Calculated properties

formula & symmetry & case & theory & remark & volume per atom [Å^3/atom] & expt. \\
\hline
CH$_{2}$ClI & Pna2$_{1}$ & - & rVV10 & - & 19 & volume = 20.71 Å³/atom (180 K, diffraction) \\
tetragonal InTe & I4/mcm & (100)-plane biaxial strain: -1.6% & HSE06 & - & 32 & unstrained InTe (Fm-3m): volume = 29.22 Å³/atom (diffraction) \\
C$_{4}$H$_{5}$NO$_{3}$ & P2$_{1}$2$_{1}$2$_{1}$ & under 3 GPa & r2SCAN+rVV10 & - & 8 & C4H5NO3 (P212121) at ambient pressure: volume = 9.41 Å³/atom (133 K, diffraction) \\
SnNa$_{2}$SeTe & P2$_{1}$/m & - & PBEsol & - & 32 & - \\
Zn$_{6}$CuRuSr$_{2}$ & C2/m & - & BEEF-vdW & - & 22 & - \\
Ba$_{4}$N$_{2}$S & Fd-3m & - & r2SCAN-L & - & 31 & - \\
Cu$_{4}$AgNi$_{2}$Ru & R-3m & - & r2SCAN & - & 12 & - \\
FeGe2 & I4/mcm & - & r2SCAN & doubtful & 14 & - \\